DFT results

Calculations on tetragonal Ga2Zn2Sr [P4/nmm, #129] with MACE-MPA-0 (machine-learned potential) yield a shear modulus (Hill average) of 26.82 GPa, a Young's modulus (Hill average) of 67.10 GPa, an elastic constant C11 of 81.71 GPa, an elastic constant C12 of 15.28 GPa, an elastic constant C13 of 34.73 GPa and an elastic constant C33 of 72.39 GPa.
Calculations on rhombohedral Zn2Pb5Se2Te5 [R3m, #160] (lattice fixed to that of Pb5Cd2Se2Te5) with HSE06 hybrid DFT yield a theoretical smallest direct gap of 1.034 eV.
Calculations on SrTaH7 [P21/m] (at 12 GPa) with r2SCAN meta-GGA yield a volume of 8 Å³ per atom.
Calculations on monoclinic CdZnCs4Sb2H2 [Pm, #6] (under uniaxial strain of -1% in the [001] direction) with r2SCAN meta-GGA (remark: doubtful) yield a hole mass (harmonic mean over directions) of 0.415 m_e.
Calculations on Co6PtNi [Pmm2] with MGGAC yield a net magnetic moment of 1.5 μB per atom.
Calculations on triclinic Tl2GeSe3 [P-1, #2] (ε_biax = +1.5% in the (001) plane, all other strains zero) with r2SCAN meta-GGA yield a hole mass (harmonic mean over directions) of 0.771 m_e, an energy relative to the unstrained cell of 1.144 meV/atom and a mean in-plane stress, positive in tension of 0.467 GPa.
Calculations on monoclinic Zr7HfSi8 [Cm, #8] with DFT (PBEsol) yield a volume of 17 Å³ per atom.
Calculations on orthorhombic lanthanum lutetium oxide [Imma, #74] with r2SCAN meta-GGA yield a bulk modulus of 149 GPa.
With rev-vdW-DF2, we obtain for monoclinic arsenic(III) telluride a theoretical band gap of 0.3 eV. Experiment gives it a band gap of 1.0 eV (298 K).
With rVV10, we obtain for CoNiGeSi3 [R3m] a theoretical band gap of 0.0 eV.
With DFT (PBEsol), we obtain for A15 PdV3 [Pm-3n, #223] a volume of 13 Å³ per atom. Experiment gives it a volume of 14.07 Å³/atom (diffraction).
Calculations on rhombohedral CdPb3Te4 [R-3m, #166] ((0001) in-plane biaxial strain of +2.4%) with HSE06 hybrid DFT yield a theoretical smallest direct gap of 1.131 eV, a hole mass (harmonic mean over directions) of 0.249 m_e, an energy relative to the unstrained cell of 7.244 meV/atom and a mean in-plane stress, positive in tension of 1.450 GPa.
Calculations on TaVSi6C8 [Pm] (+3% uniaxial strain along [100], other dimensions held) with r2SCAN meta-GGA yield a net magnetic moment of 0.1 μB per atom.
Calculations on Cd7BeS6Se2 [P3m1] (+2% biaxial strain in the (11-20) plane) with r2SCAN meta-GGA yield a hole mass (harmonic mean over directions) of 0.470 m_e, an energy relative to the unstrained cell of 4.816 meV/atom and a mean in-plane stress, positive in tension of 1.682 GPa.
With HSE06+D3, we obtain for C8H12S4 [P-1] (remark: doubtful) a mean electron effective mass of 2.44 electron masses.
With HSE06 hybrid DFT, we obtain for hexagonal CrMoW2N4 [P-6, #174] (remark: doubtful) a largest spin moment on one atom of 2.413 μB.
With PBEsol+SOC, we obtain for BaMn2Sn2 [I4/mmm] a theoretical band gap of 0.0 eV.
With r2SCAN meta-GGA, we obtain for monoclinic Cu10Au3AgMg2 [Cm, #8] a formation energy of 0.0 eV per atom.
With MACE-MPA-0 (machine-learned potential), we obtain for tetragonal AlZn5Ag4 [P4/mmm, #123] a shear modulus (Hill average) of 21.59 GPa, a Young's modulus (Hill average) of 59.18 GPa, an elastic constant C11 of 114.3 GPa, an elastic constant C12 of 46.08 GPa, an elastic constant C13 of 68.16 GPa and an elastic constant C33 of 92.47 GPa.
Calculations on orthorhombic Sn3GaNb2 [Fdd2, #43] with PET-MAD-S 1.6 (machine-learned potential) yield a bulk modulus of 88 GPa.
Calculations on hexagonal Ni6PtCo [P-6m2, #187] with HSE06 hybrid DFT (remark: doubtful: the cell isn't fully relaxed) yield a net magnetic moment of 1.0 μB per atom.
Calculations on trigonal PtSn2HfS8 [P3m1, #156] with HSE06 hybrid DFT yield an onset of strong absorption (10 per μm) of 2.515 eV, a reflectance at 589 nm of 28.49 %, a refractive index at 589 nm of 3.289, an extinction coefficient at 589 nm of 0.002, a refractive index at 193 nm of 2.737 and an extinction coefficient at 193 nm of 1.781.
Calculations on Ba2Ag3Se2P2 [I4/mmm] with DFT (PBEsol) yield a volume of 25 Å³ per atom.
With r²SCAN+rVV10, we obtain for Ge2SeTe [P21/m] (+1.12% shear strain between [100] and [010]) a mean distance to the nearest neighbour of 2.624 Å, a shortest distance from Ge to its first shell of neighbours of 2.547 Å and a longest distance from Ge to its first shell of neighbours of 3.397 Å.